Calculations on the trigonal Al2GaAs3 (11-20) surface in P3m1 (4.0 Å film) with DFT (PBEsol) yield an electron affinity of 3.8 eV.
With DFT (PBE), we obtain for the (110) surface of B2 AlRu in Pm-3m (10.6 Å film) a surface energy of 2.3 J/m².
With DFT (PBEsol), we obtain for orthorhombic GaCuCoAs in Pmn21 a calculated band gap of 0.0 eV.
With optB88-vdW, we obtain for Si_N (4-fold site) in orthorhombic NaGe2N3 in Cmc21 (1 in 18) a net spin moment of the cell of 1 μB and a largest spin moment on one atom of 0.235 μB.
With DFT (PBE), we obtain for the MnP-type chromium phosphide (001) surface (11.9 Å film) (remark: doubtful) a surface energy of 2.1 J/m².
With MACE-MPA-0 (machine-learned potential), we obtain for monoclinic ordered Si0.5Ge0.5 in P21 a formation energy of 0.0 eV per atom.
Calculations on the hexagonal MoTiCS (11-20) surface in P-6m2 (8.0 Å film) with DFT (PBE) yield a mean distance to the nearest neighbour of 2.154 Å, a distance between the film's outermost nuclei of 9.172 Å and a shortest distance between two atoms of 1.974 Å.
Calculations on a (001)-cut slab of tungsten disilicide (about 12 Å thick, with Ge for the outermost Si) with DFT (PBE) yield a density of states within about 0.2 eV of the Fermi level of 0.609 states/eV per atom.
With DFT (PBE), we obtain for the orthorhombic ordered Ta0.5Nb0.5As0.5P0.5 (010) surface in Imm2 (5.1 Å film) a work function of 4.5 eV.
With vdW-DF-cx, we obtain for the antifluorite potassium sulfide (111) surface (4.2 Å film) an ionization energy of 2.7 eV.
Calculations on hexagonal ordered ZrScIn0.5Ga0.5 in P-6m2 with DFT (PBEsol) (remark: doubtful: it includes the strain energy of another functional's geometry) yield an energy of mixing from Sc4InGa and Zr4InGa in the P-6m2 structure of 89.76 meV/atom.
With DFT (PBE), we obtain for monoclinic ordered Ga0.8Al0.2As0.2P0.4Sb0.4 in Cm a hole mass (harmonic mean over directions) of 0.085 m_e and an energy of mixing from Ga4AlAs3Sb2 and Ga4AlP3Sb2 in the Cm structure of 3.923 meV/atom.
With PET-OMAD-S (machine-learned potential), we obtain for neutral V_Nb in trigonal NbTaTiC3 in P3m1 (24-atom cell, from the pure elements) a formation energy of 5.8 eV.
Calculations on an ultrathin sheet of monoclinic ordered Hf0.8Ti0.2S2 in C2/m (2 layers) with DFT (LDA) yield a hole mass (harmonic mean over directions) of 0.223 m_e.
With SCAN, we obtain for neutral C_i in tetragonal Ti8N5 in P-4m2 (26-atom cell, Ti-rich) (remark: doubtful: it includes the strain energy of another functional's geometry) a formation energy of -1.9 eV.
With TASK, we obtain for Co substituting for Cu in stannite Cu2CdGeSe4 in I-42m (1 in 8) (remark: doubtful: the moment doesn't fit the electron count, so bands are partly filled on this k-mesh) a net spin moment of the cell of 2.185 μB and a largest spin moment on one atom of 2.103 μB.
With SevenNet-l3i5 (machine-learned potential), we obtain for the tetragonal yttrium phosphate (110) surface (12.2 Å film) a surface energy of 0.8 J/m².
Calculations on cubic LiGd in Pm-3m with DFT (PBEsol) (remark: doubtful) yield a density of states within about 0.2 eV of the Fermi level of 1.503 states/eV per atom and a spin polarisation near the Fermi level of -25.56 %.
With PET-OMat-S (machine-learned potential), we obtain for orthorhombic Ta2HfC3 in Cmcm a shear modulus (Hill average) of 188.9 GPa and a Young's modulus (Hill average) of 464.0 GPa.
With DFT (PBEsol), we obtain for alpha-tungsten trioxide in P4/nmm (remark: doubtful) an electron effective mass of 0.24 electron masses. In experiments on WO3 (P21/c), the electron mass is 0.9 m_e (298 K, approximate value).
With DFT (PBE), we obtain for InGa3N2As2 in Pm a volume of 18 Å³ per atom.
Calculations on the rhombohedral GaAgNBr (11-20) surface in R3m (6.7 Å film) with PBE+D3 yield an ionization energy of 5.7 eV.
With DFT (PBE), we obtain for monoclinic ordered Hf0.5Ti0.5O2 in C2/m (remark: doubtful: it includes the strain energy of another functional's geometry) a formation energy of -3.3 eV per atom. As measured, HfTiO4 (orthorhombic alpha-PbO2 type, disordered, Pbcn) has a formation enthalpy of -2034 kJ/mol, or -3.513 eV/atom (powder, 298 K, oxide-melt solution calorimetry with tabulated oxide enthalpies).
Calculations on TiIrSi2 in P21/m with PET-MAD-S 1.6 (machine-learned potential) (remark: without LO-TO splitting) yield a highest zone-center phonon of 446 cm⁻¹.
With BLYP, we obtain for the hexagonal ordered Sn0.25Si0.25Ge0.5 (10-10) surface in P63mc (14.3 Å film, hydrogen-capped) an electron affinity of 3.8 eV.
Calculations on neutral V_Ti in tetragonal TiSi2C3 in I-4m2 (54-atom cell, from the pure elements) with optB88-vdW (remark: doubtful: it includes the strain energy of another functional's geometry) yield a formation energy of 6.9 eV.
Calculations on tetragonal CuCaF4 in I4/mcm with DFT (LDA) yield a largest spin moment on one atom of 0.001 μB.
Calculations on Cs6O2ICl in P-6m2 with DFT (PBE) yield a formation energy of -1.3 eV per atom.
Calculations on the rhombohedral GeSi3C3Sn (11-20) surface in R3m (5.0 Å film) with DFT (r2SCAN) (remark: doubtful: it includes the strain energy of another functional's geometry) yield a surface energy of 1.3 J/m².
With r²SCAN+D3(BJ), we obtain for neutral Mo_Nb (site 2 of 2) in monoclinic PtIrMo4Nb2 in Pm (32-atom cell) a density of states within about 0.4 eV of the Fermi level of 0.971 states/eV per atom.
With DFT (PBE), we obtain for the (11-20) surface of AgIn in P3m1 (9.8 Å film) a work function of 3.9 eV.
With r²SCAN+rVV10, we obtain for Pb_Sb (3-fold site) in rhombohedral SnSb2Se2Te2 in R3m (25% Pb) a lattice constant a of 4.176 Å, a lattice constant c of 41.49 Å, a mean distance from the doped site to its 3 nearest neighbours of 2.832 Å and a change in volume per atom of -0.102 %.